Computed values

TiIrRhPb (I-4m2) was studied in HSE12, where its lowest q = 0 optical phonon frequency ν_opt (minus sign if imaginary) equals 122.4 1/cm.
Within PET-OMAD-S (machine-learned potential), YGa4AlN6 (P3m1) is found to have a lowest q = 0 optical phonon frequency ν_opt (minus sign if imaginary) of -29.14 1/cm.
Within DFT-r2SCAN, AuPt2Zn (I-4m2) (-2% (001) biaxial strain) is found to have a lowest q = 0 optical phonon frequency ν_opt (minus sign if imaginary) of 82.26 1/cm.
La2NiZn (Amm2) (pressure: 3 GPa) was studied in DFT-PBEsol, where its lowest q = 0 optical phonon frequency ν_opt (minus sign if imaginary) equals 56.53 1/cm.
TaWB (Cmcm) was studied in PET-MAD-S 1.6 (machine-learned potential), where its lowest q = 0 optical phonon frequency ν_opt (minus sign if imaginary) equals 115.2 1/cm.
Within DFT-r2SCAN, ordered In0.5Al0.5As0.75P0.25 (R3m) is found to have a lowest q = 0 optical phonon frequency ν_opt (minus sign if imaginary) of 45.04 1/cm.
NaLaTi2O6 (R3) was studied in DFT-PBEsol, where its lowest q = 0 optical phonon frequency ν_opt (minus sign if imaginary) equals 33.41 1/cm, its average electronic part of the relative permittivity equals 6.340, its zero-frequency electronic refractive index (directional average) equals 2.518 and its Δn (ne − no) equals -0.058.
Within MACE-MPA-0 (machine-learned potential), K2AcLuSe4 (P2/m) is found to have a lowest q = 0 optical phonon frequency ν_opt (minus sign if imaginary) of 51.52 1/cm.
Within DFT-HSE06, Sc3YAlN5 (I4mm) is found to have a lowest q = 0 optical phonon frequency ν_opt (minus sign if imaginary) of -204.0 1/cm.
In4S2Te3Se (P1) (-2% biaxial strain in the (010) plane) was studied in DFT-r2SCAN, where its lowest q = 0 optical phonon frequency ν_opt (minus sign if imaginary) equals 34.14 1/cm.
Within CHGNet 0.3.0 (machine-learned potential), NbV3Ni8 (Immm) ((001) in-plane biaxial strain of +1%, no out-of-plane cell relaxation) is found to have a lowest q = 0 optical phonon frequency ν_opt (minus sign if imaginary) of -77.82 1/cm.
Within MACE-MPA-0 (machine-learned potential), ZrCo2P2 (P-3m1) is found to have a lowest q = 0 optical phonon frequency ν_opt (minus sign if imaginary) of 147.8 1/cm.
Within DFT-r2SCAN, Y3AgGa2 (P4/mmm) (on the lattice of Sc3AgGa2) is found to have a lowest q = 0 optical phonon frequency ν_opt (minus sign if imaginary) of 97.67 1/cm.
Experimentally, Ga2Se3 (F-43m) has a refractive index of 2.7 (Wemple-DiDomenico fit to the index from reflectance below the gap). Experimentally, Ga2Se3 (phase not stated) has an electronic permittivity of 8.9. Within DFT-r2SCAN, Ga2Se3 (I4_1md) is found to have a lowest q = 0 optical phonon frequency ν_opt (minus sign if imaginary) of 49.15 1/cm, an average electronic part of the relative permittivity of 5.471, a zero-frequency electronic refractive index (directional average) of 2.339 and a Δn (ne − no) of -0.069.
Hf3TaP (Pm-3m) was studied in DFT-HSE06, where its lowest q = 0 optical phonon frequency ν_opt (minus sign if imaginary) equals 17.64 1/cm.
Within DFT-PBEsol, NiSnF6 (R-3) is found to have a lowest q = 0 optical phonon frequency ν_opt (minus sign if imaginary) of 123.3 1/cm.
ordered HgSe0.25Te0.75 (P3m1) (keeping the Hg4STe3 lattice) was studied in MACE-MPA-0 (machine-learned potential), where its lowest q = 0 optical phonon frequency ν_opt (minus sign if imaginary) equals 18.80 1/cm.
Within rVV10, TiMo3S6Te2 (P3m1) (+3% biaxial strain in the (0001) plane) is found to have a lowest q = 0 optical phonon frequency ν_opt (minus sign if imaginary) of 14.39 1/cm.
Cs2PbBr6 (Fm-3m) was studied in DFT-PBEsol, where its lowest q = 0 optical phonon frequency ν_opt (minus sign if imaginary) equals 24.34 1/cm.
Within DFT-PBEsol, ordered Ge0.25Si0.75 (I-42d) (uniaxial [100] strain of +3%) is found to have a lowest q = 0 optical phonon frequency ν_opt (minus sign if imaginary) of 108.5 1/cm.
Within DFT-PBEsol, NaZnSeH (R-3m) (+0.75% biaxial strain in the (11-20) plane) is found to have a lowest q = 0 optical phonon frequency ν_opt (minus sign if imaginary) of 46.93 1/cm, an average electronic part of the relative permittivity of 5.213 and a zero-frequency electronic refractive index (directional average) of 2.283.
Within HSE06+D3(BJ), LaSc2H3At6 (Cm) is found to have a lowest q = 0 optical phonon frequency ν_opt (minus sign if imaginary) of 56.07 1/cm.
Sc2Se3 (R-3m) was studied in PET-OMat-S+D3(BJ) (machine-learned potential), where its lowest q = 0 optical phonon frequency ν_opt (minus sign if imaginary) equals 66.23 1/cm.
In4N2S2Se (C2/m) was studied in PET-OMat-S (machine-learned potential), where its lowest q = 0 optical phonon frequency ν_opt (minus sign if imaginary) equals 36.46 1/cm.
Mg2Zn4S5Se (P3m1) was studied in MACE-MPA-0 (machine-learned potential), where its lowest q = 0 optical phonon frequency ν_opt (minus sign if imaginary) equals 37.07 1/cm.
Na2Li4AsSb (Pmm2) was studied in PET-MAD-S 1.6 (machine-learned potential), where its lowest q = 0 optical phonon frequency ν_opt (minus sign if imaginary) equals 85.40 1/cm.
Within MACE-MPA-0 (machine-learned potential), ScIrCoO6 (P312) (keeping the LaIrCoO6 lattice) is found to have a lowest q = 0 optical phonon frequency ν_opt (minus sign if imaginary) of -181.7 1/cm.
NiAl3 (C2/m) (uniaxial [100] strain of -1%) was studied in PET-OMAD-S (machine-learned potential), where its lowest q = 0 optical phonon frequency ν_opt (minus sign if imaginary) equals 114.2 1/cm.
Within DFT-PBEsol, ScGa2Al2N5 (R3m) (+1% biaxial strain in the (0001) plane) is found to have a lowest q = 0 optical phonon frequency ν_opt (minus sign if imaginary) of 67.21 1/cm.
Within SevenNet-l3i5 (machine-learned potential), In4AlN5 (Imm2) (+1.2% uniaxial strain along [010]) is found to have a lowest q = 0 optical phonon frequency ν_opt (minus sign if imaginary) of 79.12 1/cm.
BaB2HfO6 (R-3) was studied in DFT-PBEsol, where its lowest q = 0 optical phonon frequency ν_opt (minus sign if imaginary) equals 72.60 1/cm, its average electronic part of the relative permittivity equals 3.448, its zero-frequency electronic refractive index (directional average) equals 1.857 and its Δn (ne − no) equals -0.149.
GaAl3N3As (Pm) (uniaxial [100] strain of +0.8%) was studied in DFT-r2SCAN, where its lowest q = 0 optical phonon frequency ν_opt (minus sign if imaginary) equals 95.94 1/cm.